Calculated properties

Task: estimate the PET-OMAD-S (machine-learned potential) result for the tantalum niobium nitride TaNbN (Cm).
Answer: modulus of rigidity (Hill average) 115.1 GPa, Hill Young's modulus E_H 299.2 GPa and VRH Poisson's ratio 0.299

Q: What does HSE06@PBE give for the gallium aluminum oxide GaAlO3 (R3c)?
A: The computed electronic band gap is 5.68 eV.
When GaAlO3 (alloy, R-3c) is measured, the band gap is 6.45 eV (film, XPS energy-loss onset).

Q: What does DFT-PBEsol give for the (11-20) face of gallium aluminum nitride GaAl2N3 (P3m1) (4.7 Å film)?
A: The surface energy is 2.35 J/m^2.

Task: estimate the hybrid DFT (HSE06) result for the lead bismuth telluride PbBi2Te4 (R3m) (remark: doubtful: the gap is so narrow that the bands may be crossed or inverted).
Answer: computed electronic band gap 0.10 eV
In the lab, PbBi2Te4 (phase not stated) shows a band gap of 0.2 eV (approximate).

Q: What does MACE-MPA-0 (machine-learned potential) give for ordered GaP0.8Sb0.2(100) (Imm2) (8.0 Å film)?
A: The surface energy is 0.60 J/m^2.

Task: estimate the DFT-PBE result for the (001) surface of SnS2 (Fd-3m) (10.6 Å film).
Answer: CBM depth below vacuum 5.10 eV
In experiments on SnS2 (2H polytype, hexagonal layered, P-3m1), the electron affinity is 4.16 eV (single crystal, (001) face, 300 K, IPES and XPS secondary electron cut-off).

Task: estimate the DFT (r2SCAN) result for Li substituting for Zn in Cu2ZnGeTe4 (I-4) (1 in 5).
Answer: a-axis length 6.017 Å, length of lattice vector c 12.00 Å, average distance from the dopant site to its 4 nearest neighbors 2.661 Å and lattice volume change on a per-atom basis -0.207 %

Q: What does optB88-vdW give for Al3Ba3SiGe2 (R32) (remark: doubtful: it includes the strain energy of another functional's geometry)?
A: The mixing enthalpy with respect to P-6m2 BaAlGe and P-6m2 BaAlSi is -0.120 meV per atom.

Task: estimate the SCAN result for B2 RhSc(110) (Pm-3m) (9.0 Å film).
Answer: work function Φ 4.15 eV

Q: What does r2SCAN+rVV10 give for TaMoO4 (P-6m2) (remark: doubtful)?
A: The N(E) within ~0.4 eV of E_F is 0.339 states/eV per atom.

Q: What does PET-OMat-S (machine-learned potential) give for Ag6Pb6Au2BiSb (Amm2)?
A: The V/N is 25.4 Å^3/atom.

Task: estimate the DFT-PBE result for a two-dimensional crystal of Sc2Ge2S5 (P-3m1) (1 layer).
Answer: computed smallest direct gap 1.032 eV

Q: What does RPBE give for B substituting for Ge in Si4GeC3 (P-43m) (1 in 4)?
A: The N(E) within ~0.4 eV of E_F is 0.178 states/eV per atom.

Task: estimate the DFT (LDA) result for In2ScAlN4 (Cm).
Answer: formation energy from the elements -0.98 eV atom⁻¹

Task: estimate the DFT-PBE result for Cu7Ni5Al4 intermetallic (P-43m).
Answer: volumetric mass density 7.324 g/cm^3, mean nearest-neighbour distance 2.482 Å, a-axis length 5.768 Å, average distance from Cu to its 8 nearest neighbors 2.500 Å and average distance from Ni to its 8 nearest neighbors 2.494 Å

Task: estimate the DFT-PBE result for Si substituting for N in wurtzite GaN (P63mc) (1 in 18) (remark: doubtful: the moment doesn't fit the electron count, so bands are partly filled on this k-mesh).
Answer: computed largest E_g near the Fermi energy 0.449 eV and computed energy gap between occupied and unoccupied states 0.000 eV
In experiments on undoped GaN (wurtzite, P63mc), the band gap is 3.39 eV (298 K).

Q: What does MACE-MPA-0 (machine-learned potential) give for neutral antisite antimony on the gallium sublattice (Sb_Ga) in GaBSb2 (R3m) (28-atom cell, from the pure elements)?
A: The E_f is 0.77 eV.

Q: What does PET-OMat-S (machine-learned potential) give for VTaZrHfTe8 (P2/m) (remark: doubtful: it includes the strain energy of another functional's geometry)?
A: The formation energy from the elements is -0.55 eV atom⁻¹.

Q: What does DFT (LDA) give for the (101) face of khatyrkite (CuAl2) (9.4 Å film) (remark: doubtful: it includes the strain energy of another functional's geometry)?
A: The surface energy is 1.39 J/m^2.

Task: estimate the optB88-vdW result for a neutral Ti vacancy in ZrTiN2 (R-3m) (28-atom cell, from the pure elements) (remark: doubtful: it includes the strain energy of another functional's geometry).
Answer: E_f 3.13 eV

Task: estimate the DFT-PBE result for the (110) face of manganese nickel oxide MnNiO2 (P4/mmm) (4.4 Å film) (remark: not the ground state; doubtful).
Answer: surface energy 0.48 J/m^2

Q: What does DFT-PBE give for a (010) slab of iron boride FeB4 (about 8 Å thick, with P for the outermost B)?
A: The magnetic moment is 0.12 μB per atom.

Task: estimate the DFT-PBE result for marcasite LiO2(001) (3.9 Å film).
Answer: mean nearest-neighbour distance 1.558 Å, distance between the top and bottom atomic planes of the slab 2.311 Å and smallest interatomic separation 1.318 Å

Task: estimate the DFT-PBE result for the (001) surface of NaLuO2 (I41/amd) (10.1 Å film).
Answer: computed smallest direct gap 2.971 eV